First-principles data

monoclinic K5BiO5 (space group C2) by r2SCAN → bulk modulus B 32 GPa
cubic Ba2NiTeO6 (space group Fm-3m) by r2SCAN+U → bulk modulus B 135 GPa [experiment: Ba2NiTeO6 (12-layer polytype, R-3m): bulk modulus 102 GPa (powder, synchrotron XRD in diamond anvil cell)]
zinc-blende MgSe (space group F-43m) by r2SCAN+rVV10 → bulk modulus B 51 GPa [experiment: MgSe (Fm-3m): bulk modulus 62.8 GPa (powder, energy-dispersive X-ray diffraction under pressure)]
Ba3InN (space group Amm2) by r2SCAN → bulk modulus B 21 GPa
monoclinic Ca2V3O8 (space group C2/m) by r2SCAN+U → bulk modulus B 132 GPa
orthorhombic ScInSn (space group Cmcm) by r2SCAN → bulk modulus B 68 GPa
triclinic Zr7O11N2 (space group P1) by r2SCAN → bulk modulus B 205 GPa
orthorhombic CaPdIn4 (space group Pmma) by r2SCAN → bulk modulus B 58 GPa
Ti4Co3 (space group R-3) by r2SCAN → bulk modulus B 147 GPa
rhombohedral Ca4Mg3In (space group R-3m) by r2SCAN → bulk modulus B 29 GPa
Hf2CoAl3 (space group P63/mmc) by r2SCAN → bulk modulus B 137 GPa
orthorhombic Zn2VN3 (space group Cmc21) by r2SCAN+rVV10 → bulk modulus B 175 GPa
monoclinic Ba3HfTa4O15 (space group Pc) by r2SCAN → bulk modulus B 163 GPa
rhombohedral Dy3Se2 (space group R-3m) by r2SCAN+rVV10 → bulk modulus B 72 GPa
orthorhombic Hf3PN (space group Cmcm) by r2SCAN → bulk modulus B 195 GPa
trigonal TbFe2Al (space group P-3m1) by r2SCAN → bulk modulus B 93 GPa